Computed values

compound; symmetry; system; measured; method; remark; result
Li₂GaRhTi₂O₈; P2₁2₁2₁, #19; -; -; r²SCAN+U; -; magnetization M 0.00 μB/atom
Fe₃AlB₄; Pmmm, #47; -; -; DFT-r2SCAN; -; magnetization M 0.64 μB/atom
NaTaN₂; R3̄m, #166; -; -; r²SCAN+rVV10; -; theoretical energy gap 1.60 eV
HfFeAs; Pnma, #62; -; -; DFT-r2SCAN; -; "G-modulus 77 GPa; Young's modulus E 196 GPa"
Sc2TaS6; R-3; -; -; r²SCAN+D4; -; "G-modulus 17 GPa; Young's modulus E 45 GPa"
LaIr2; Fd-3m; -; -; DFT-r2SCAN; -; magnetization M 0.00 μB/atom
tin(IV) oxide (SnO₂); Pbcn, #60; -; SnO2 (rutile, P42/mnm): bulk modulus = 211.73 GPa (298 K, isothermal, Hill average from single-crystal constants, ultrasonic pulse); r²SCAN+rVV10; -; bulk modulus B0 199 GPa
Ba₂SrIrO₆; C2/m, #12; -; Ba2SrIrO6 (R-3m): volume = 15.63 Å³/atom (298 K, diffraction); DFT-r2SCAN; -; mean atomic volume 15.7 A^3/atom
Zr₄Mn₃Fe₃Ni₂; P6₃/mmc, #194; -; -; DFT-r2SCAN; the magnetic order is undecided; "highest magnetic moment on any atom 3.14 μB; saturation magnetic polarisation Js 0.54 T; absolute value of the spin polarization at EF 12 %; min(E_non-FM) − EFM -1 meV per magnetic atom"
Al2TaS6; P-31m; -; -; r²SCAN+D4; -; magnetization M 0.00 μB/atom
Nd₈SiO₄(AsO₄)₇; I222, #23; -; -; DFT-HSE06; 4f levels left out; theoretical energy gap 1.09 eV
Ca5Lu4Ge10; Cmmm; -; -; DFT-r2SCAN; -; bulk modulus B0 64 GPa
trizirconium tetranitride (Zr₃N₄); R3̄m, #166; -; Zr3N4 (I-43d): volume = 10.94 Å³/atom (diffraction); DFT-PBEsol; -; mean atomic volume 13.6 A^3/atom
LuAu₃Sc₂O₆; P6₃/mcm, #193; (112̄0)-oriented surface; -; DFT-r2SCAN; -; ionization potential (IP) 5.28 eV
A15 Mo₃Ir; -; (310)-oriented surface; -; DFT-r2SCAN; -; work function 4.40 eV
NiRu₃; P6₃/mmc, #194; (101̄0)-oriented surface, spin-unpolarized; -; DFT-r2SCAN; -; surface energy σ 2.81 J/m²